{"compound": "As4P3I3", "space_group": "Cm", "system": "sheet, 4 layers", "method": "PBE+D4", "remark": "doubtful: the k-mesh, or the interpolation on it, may be too coarse", "vacuum work function [eV]": 5.18}
{"compound": "ordered CoGe0.5Si0.5(001)", "space_group": "P2_1, No. 4", "system": "t_film = 9.0 Å", "method": "DFT (LDA)", "vacuum work function [eV]": 4.63}
{"compound": "RuMo(11-20)", "space_group": "R-3m, No. 166", "system": "t_film = 5.5 Å", "method": "DFT-PBEsol", "vacuum work function [eV]": 4.10}
{"compound": "C14 HfAl2", "space_group": "P63/mmc", "system": "(10-10) surface, 13.6 Å film", "method": "DFT-PBE", "vacuum work function [eV]": 3.89}
{"compound": "CuAl3(11-20)", "space_group": "R-3m, No. 166", "system": "t_film = 5.7 Å", "method": "DFT-PBEsol", "vacuum work function [eV]": 4.03}
{"compound": "TiSe2", "system": "Sb_{Ti} in a sheet, with 14.3% antimony and +3% equibiaxial strain in the sheet plane", "method": "DFT-PBEsol", "vacuum work function [eV]": 5.54}
{"compound": "RuNiGe2(010)", "space_group": "Pmc2_1, No. 26", "system": "t_film = 18.5 Å", "method": "DFT-r2SCAN", "vacuum work function [eV]": 4.30}
{"compound": "IrNiGeSi(100)", "space_group": "Pmn2_1, No. 31", "system": "t_film = 5.3 Å", "method": "WC", "vacuum work function [eV]": 4.79}
{"compound": "MgCuAl2", "space_group": "Cmcm", "system": "(001) surface, 10.6 Å film", "method": "DFT-PBE", "vacuum work function [eV]": 4.16}
{"compound": "IrSn4", "space_group": "Ccce", "system": "(110) surface, 5.6 Å film", "method": "DFT-PBE", "vacuum work function [eV]": 4.26}
{"compound": "TaGe2(001)", "space_group": "Fddd, No. 70", "system": "t_film = 6.7 Å", "method": "DFT-PBE", "vacuum work function [eV]": 4.22}
{"compound": "B20 MnSi(001)", "system": "t_film = 6.8 Å", "method": "DFT-PBE", "vacuum work function [eV]": 4.27}
{"compound": "WO2", "system": "(110) slab, thickness: approx. 10 Å", "method": "DFT (LDA)", "vacuum work function [eV]": 5.37}
{"compound": "ordered NiGe0.5Si0.5(010)", "space_group": "P2_1/m, No. 11", "system": "t_film = 3.4 Å", "method": "RPBE", "vacuum work function [eV]": 4.36}
{"compound": "Fe3Co2Ni(110)", "space_group": "P4/mmm, No. 123", "system": "t_film = 4.0 Å", "method": "DFT-PBEsol", "vacuum work function [eV]": 4.89}
{"compound": "TaS2", "space_group": "R-3m, No. 166", "system": "isolated sheet, 4 layers thick", "method": "rev-vdW-DF2", "vacuum work function [eV]": 5.27, "expt.": "TaS2 (P63/mmc): work function = 5.6 eV"}
{"compound": "Sn4Ge3", "space_group": "C2/m", "system": "(001) surface, 18.4 Å film", "method": "optB88-vdW", "vacuum work function [eV]": 4.21}
{"compound": "W3GeSi5(010)", "space_group": "Fmm2, No. 42", "system": "t_film = 13.8 Å", "method": "DFT (LDA)", "vacuum work function [eV]": 4.64}
{"compound": "TiCd(100)", "space_group": "P4/nmm, No. 129", "system": "t_film = 7.2 Å", "method": "DFT-PBEsol", "vacuum work function [eV]": 3.76}
{"compound": "Heusler TiAlRu2(110)", "system": "t_film = 4.3 Å", "method": "DFT-PBE", "vacuum work function [eV]": 4.60}
{"compound": "Ru", "system": "(10-10) slab, thickness ~9 Å, Pd replacing the outermost Ru atoms", "method": "DFT-PBE", "vacuum work function [eV]": 4.97}
{"compound": "CoNiSi2(010)", "space_group": "Pmc2_1, No. 26", "system": "t_film = 5.7 Å", "method": "DFT-r2SCAN", "vacuum work function [eV]": 4.32}
{"compound": "PdAl2(111)", "space_group": "Fm-3m, No. 225", "system": "t_film = 10.3 Å", "method": "DFT-PBE", "vacuum work function [eV]": 4.18}
{"compound": "Zr2PdZn", "system": "(110) slab, thickness ~10 Å, Co replacing the outermost Pd atoms", "method": "DFT-PBEsol", "vacuum work function [eV]": 4.13}